DFT results

r2SCAN+SOC gives a neutral N vacancy in HfTi3N in Pmn21 (30-atom cell) a density of states within about 0.4 eV of the Fermi level of 0.799 states/eV per atom.

PBEsol gives BaTiF₆ (barium fluorotitanate) in R3̄m, no. 166 a theoretical band gap of 4.54 eV.

HSE06 predicts that As on the S site (AsS) (site 1 of 3) in tetragonal diindium trisulfide (1/24 substitution) (remark: doubtful: a missing or small moment may come from starting with too little spin, or none) has a theoretical widest gap near the Fermi level of 1.013 eV, a theoretical gap between filled and empty levels of 0.000 eV, a net spin moment of the cell of 0.000 μB and a largest spin moment on one atom of 0.000 μB. Experiment gives undoped In2S3 (beta, tetragonal, I41/amd) a band gap of 2.0 eV (single crystal, optical absorption).

r²SCAN predicts that a neutral Mg-on-Zn antisite (site 1 of 5) in Mg3Zn5S7Se in P3m1 (48-atom cell) has a mean outward shift of the defect site's first shell of neighbours of 0.076 Å and a largest shift of a host atom of 0.077 Å.

optB88-vdW predicts that La₂RhSn₄ in Amm2, no. 38 has a density of states within about 0.2 eV of the Fermi level of 0.528 states/eV per atom.

PBEsol predicts that Cd substituting for In in AgInSe2 in R-3m (1 in 7) has a density of states within about 0.4 eV of the Fermi level of 0.390 states/eV per atom.

r²SCAN predicts that Al₄O₁₁SSc₄ in P1, no. 1 (dopant pair: middle) has a theoretical widest gap near the Fermi level of 4.086 eV and a theoretical gap between filled and empty levels of 4.086 eV.

LDA predicts that Se on the S site (Se_{S}) (site 2 of 8) in Mo₂S₈TiV in P3m1, no. 156 (1/24 substitution) has a density of states within about 0.4 eV of the Fermi level of 0.318 states/eV per atom, a net spin moment of the cell of 0.000 μB and a largest spin moment on one atom of 0.000 μB.

PBEsol gives Cu₄RuY₅ in P4/mmm, no. 123 a lowest optical phonon at the zone centre (negative if imaginary) of 45.58 cm⁻¹.

r2SCAN+rVV10 gives MoBr₄ (molybdenum(IV) bromide) in C2/m, no. 12 an energy of formation of -0.89 eV/atom. Experiment gives MoBr4 (phase not stated) a formation enthalpy of -76.8 kcal/mol, or -0.666 eV/atom (298 K).

DSH predicts that neutral H at an interstitial site (Hᵢ) in I₄RbTl₃ in Cmmm, no. 65 (calculated in a cell of 32 atoms) has a theoretical gap between filled and empty levels of 2.038 eV, a net spin moment of the cell of 1 μB and a largest spin moment on one atom of 0.567 μB.

PBEsol gives In substituting for Mg (next to 3 Se and 1 Te) in Mg2Cd4Se3Te3 in Cm (1 in 6) a substitution energy of 1.85 eV.

HISS gives NiPS (100) in P2₁/c, no. 14 (thickness t = 11.0 Å) a theoretical band gap of 0.00 eV.

HSE06 predicts that AsGaInN (010) in Cm, no. 8 (thickness t = 5.5 Å) has a theoretical smallest direct gap of 1.048 eV.

HSE06 predicts that Mg₂MnSe₃ (100) in Imm2, no. 44 (thickness t = 6.3 Å) (remark: not the ground state) has an electron affinity of 3.22 eV.

LDA gives Bi on the Te site (BiTe) in Ag₂S₃SnTeZn in P1, no. 1 (1/5 substitution) (remark: doubtful: it includes the strain energy of another functional's geometry) a substitution energy of 0.94 eV.

PBEsol gives the (11-20) surface of BaSrNCl in R3m (11.8 Å film) a theoretical smallest direct gap of 1.059 eV.

r²SCAN gives Al₅Co₄Ta (110) in P4/mmm, no. 123 (thickness t = 6.0 Å) a mean distance to the nearest neighbour of 2.449 Å, a distance between the film's outermost nuclei of 4.142 Å and a shortest distance between two atoms of 2.377 Å.

HSE06+D3(BJ) predicts that a freestanding sheet of In₂SSe₂ in C2/m, no. 12 (number of layers: 1) (remark: doubtful: it includes the strain energy of another functional's geometry) has an energy of formation of -0.55 eV/atom.

HSE06 gives Pb on the Al site (PbAl) in ordered YIn₀.₅Al₀.₅N₂ in Pm, no. 6 (1/4 substitution) a theoretical widest gap near the Fermi level of 0.562 eV, a theoretical gap between filled and empty levels of 0.369 eV, a net spin moment of the cell of 1 μB and a largest spin moment on one atom of 0.264 μB.

r2SCAN+rVV10 predicts that CuF₆Ni (112̄0) in R3̄, no. 148 (thickness t = 7.3 Å) (remark: doubtful) has a net moment of 0.21 μB/atom.

r2SCAN+rVV10 gives a neutral O vacancy (site 2 of 6) in Sc3ZrO6 in P21/m (40-atom cell) a density of states within about 0.4 eV of the Fermi level of 0.105 states/eV per atom.

r²SCAN gives the (110) surface of Sn2Zr3Se8 in C2/m (13.3 Å film) a theoretical band gap of 0.88 eV.

PBEsol+SOC predicts that Sn on the vanadium site (Sn_{V}) in FeVO₄ (iron orthovanadate) in I4̄m2, no. 119 (1/4 substitution) (remark: doubtful) has a net spin moment of the cell of 0.057 μB, a largest spin moment on one atom of 3.504 μB and a largest orbital moment on one atom, in size of 0.007 μB.

PBEsol gives ordered Mg₀.₂₅Cd₀.₂₅Zn₀.₅Se₀.₅S₀.₅ in Cm, no. 8 a density of 4.415 g/cm³, a mean distance to the nearest neighbour of 2.403 Å, a lattice constant a of 26.49 Å, a lattice constant b of 4.015 Å, a lattice constant c of 6.952 Å and a β of the conventional cell of 94.99 °.

PBEsol predicts that AlAs₅B₂Ga₂ in R3m, no. 160 has an elastic constant C44 of 45.85 GPa, a Poisson's ratio (Hill average) of 0.241, a Vickers hardness (empirical estimate) of 8.161 GPa, a longitudinal speed of sound in a polycrystal of 5.660 km/s, a transverse speed of sound in a polycrystal of 3.307 km/s and an elastic Debye temperature of 409.9 K.

r²SCAN predicts that BRh₂Zn (110) in Cmcm, no. 63 (thickness t = 5.6 Å) has a work function of 4.24 eV.

PBEsol gives the (101) surface of Zr5Ti4Ir4 in I4/m (11.9 Å film) a work function of 3.65 eV.

LDA gives a (0001)-oriented film of Co₃Pd (with a thickness of about 8 Å) a density of states within about 0.2 eV of the Fermi level of 0.839 states/eV per atom, a spin polarisation near the Fermi level of -64.45 % and a largest spin moment on one atom of 1.747 μB.

PBEsol gives Mn on the Nb site (MnNb) (12-fold site) in B₂Nb₃ in P4/mbm, no. 127 (2.78% Mn doping) a density of states within about 0.4 eV of the Fermi level of 0.327 states/eV per atom.

r²SCAN gives a neutral Y-on-Mg antisite (site 2 of 3) in CaMg5Y4 in P4/mmm (40-atom cell, from the pure elements) a defect formation energy of 0.92 eV.

WC gives ordered Mg₀.₂Cd₀.₂Zn₀.₆Te in Cm, no. 8 a mean electron mass of 0.09 m_e.